Calculated properties

Calculations on CaOs6Si4 (P-6m2) with a learned potential, at 300 K with vibrations, on a structure that the potential relaxed and DFT didn't yield a volume at 300 K with vibrations by a learned potential of 14.86 Å³ per atom. Calculations on La₄Mo₆O₁₉ (I23, #197) with a learned potential, at 300 K with vibrations, on a structure that the potential relaxed and DFT didn't yield a volume at 300 K with vibrations by a learned potential of 12.55 Å³ per atom. Calculations on MgCu4Cd2 (R-3) with a learned potential, at 300 K with vibrations, on a structure that the potential relaxed and DFT didn't yield a volume at 300 K with vibrations by a learned potential of 15.36 Å³ per atom. Calculations on Cs₂SrMnF₆ (Fm3̄m, #225) with a learned potential, at 300 K with vibrations, on a structure that the potential relaxed and DFT didn't yield a volume at 300 K with vibrations by a learned potential of 18.56 Å³ per atom. Calculations on LaPd₃ (Pm3̄m, #221) with a learned potential, at 300 K with vibrations, on a structure that the potential relaxed and DFT didn't yield a volume at 300 K with vibrations by a learned potential of 18.27 Å³ per atom. Measurements on it find a volume of 18.89 Å³/atom (diffraction). With a learned potential, at 300 K with vibrations, on a structure that the potential relaxed and DFT didn't, we obtain for LiLaMg₂ (F4̄3m, #216) a volume at 300 K with vibrations by a learned potential of 25.75 Å³ per atom. With a learned potential, at 300 K with vibrations, on a structure that the potential relaxed and DFT didn't, we obtain for HfTaCo (Fmmm, #69) a volume at 300 K with vibrations by a learned potential of 16.57 Å³ per atom. Calculations on La₈CN₆ (Fm3̄m, #225) with a learned potential, at 300 K with vibrations, on a structure that the potential relaxed and DFT didn't yield a volume at 300 K with vibrations by a learned potential of 19.98 Å³ per atom. With a learned potential, at 300 K with vibrations, on a structure that the potential relaxed and DFT didn't, we obtain for Lu₃Au₃Sb₄ (I4̄3d, #220) a volume at 300 K with vibrations by a learned potential of 23.04 Å³ per atom. Calculations on Ba₆CeO₈ (Fm3̄m, #225) with a learned potential, at 300 K with vibrations, on a structure that the potential relaxed and DFT didn't yield a volume at 300 K with vibrations by a learned potential of 21.53 Å³ per atom. With a learned potential, at 300 K with vibrations, on a structure that the potential relaxed and DFT didn't, we obtain for Cs2HgPdF6 (Fm-3m) a volume at 300 K with vibrations by a learned potential of 17.73 Å³ per atom. With a learned potential, at 300 K with vibrations, on a structure that the potential relaxed and DFT didn't, we obtain for Sr₄Re₆O₁₉ (I23, #197) a volume at 300 K with vibrations by a learned potential of 13.42 Å³ per atom. With a learned potential, at 300 K with vibrations, on a structure that the potential relaxed and DFT didn't, we obtain for MgP₂N₄ (R3̄, #148) a volume at 300 K with vibrations by a learned potential of 10.75 Å³ per atom. With a learned potential, at 300 K with vibrations, on a structure that the potential relaxed and DFT didn't, we obtain for Cu₆Mn₁₃Ga₅Te₂₄ (C222, #21) a volume at 300 K with vibrations by a learned potential of 29.62 Å³ per atom. With a learned potential, at 300 K with vibrations, on a structure that the potential relaxed and DFT didn't, we obtain for LiErPdSn (F4̄3m, #216) a volume at 300 K with vibrations by a learned potential of 18.45 Å³ per atom. Calculations on MoReSi₂ (P6̄m2, #187) with a learned potential, at 300 K with vibrations, on a structure that the potential relaxed and DFT didn't yield a volume at 300 K with vibrations by a learned potential of 14.37 Å³ per atom. Calculations on La₂CeZr₂W₃N₁₂ (I4₁/acd, #142) with a learned potential, at 300 K with vibrations, on a structure that the potential relaxed and DFT didn't yield a volume at 300 K with vibrations by a learned potential of 14.19 Å³ per atom. Calculations on LaSe (Fm3̄m, #225) with a learned potential, at 300 K with vibrations, on a structure that the potential relaxed and DFT didn't yield a volume at 300 K with vibrations by a learned potential of 27.73 Å³ per atom. In the lab, it shows a volume of 27.65 Å³/atom (diffraction). Calculations on MgNi₂In (Fm3̄m, #225) with a learned potential, at 300 K with vibrations, on a structure that the potential relaxed and DFT didn't yield a volume at 300 K with vibrations by a learned potential of 14.54 Å³ per atom. Calculations on TaRe4Al4 (I4/mmm) with a learned potential, at 300 K with vibrations, on a structure that the potential relaxed and DFT didn't yield a volume at 300 K with vibrations by a learned potential of 14.72 Å³ per atom. With a learned potential, at 300 K with vibrations, on a structure that the potential relaxed and DFT didn't, we obtain for HfWCo (Imma, #74) a volume at 300 K with vibrations by a learned potential of 15.97 Å³ per atom. Calculations on La₃Co₈ (Im3̄m, #229) with a learned potential, at 300 K with vibrations, on a structure that the potential relaxed and DFT didn't yield a volume at 300 K with vibrations by a learned potential of 16.52 Å³ per atom.